r2SCAN predicts that Rb2ZrF6 (space group #164) has a cell volume per atom of 17.2 Å³/atom. As measured, it has a volume of 17.60 Å³/atom (diffraction).